- 4H-SnS₂, at 2 GPa: HSE06+D3(BJ) calculated bandgap 1.93 eV [measured: SnS2 (4-layer polytype, P63mc) at ambient pressure: band gap 2.22 eV (optical absorption)]
- Mo₂O₂ICl₇ in #1, +1.5% biaxial strain in the (100) plane, other dimensions held: HSE06 calculated bandgap 1.30 eV
- Mg₂AgF₅ in #63, -1% biaxial strain in the (001) plane: HISS+SOC calculated bandgap 5.27 eV
- CoNiP in #129: HSE06 calculated bandgap 0.00 eV
- Nb5VCoAg in Pmm2: HSE06 calculated bandgap 0.00 eV
- RbKCdO2 in I4mm, +3% biaxial strain in the (001) plane: HSE06 calculated bandgap 2.99 eV
- Y6PdIn2 in P-62m: LAK calculated bandgap 0.00 eV
- TiPt₂S₂Se₄ in #164, +2% biaxial strain in the (0001) plane: vdW-DF-cx calculated bandgap 0.00 eV
- TaRhCoZn in #216: HSE06 calculated bandgap 0.00 eV
- Ag₈In₃Sn in #160, +3% uniaxial strain along [0001]: r2SCAN calculated bandgap 0.00 eV
- Ca₄Mg₂As₂BiSb in #8, +1% uniaxial strain along [001], other dimensions held: vdW-DF3-opt1 calculated bandgap 0.94 eV
- Hf₂Te₃OCl₄ in #8: HSEsol calculated bandgap 1.92 eV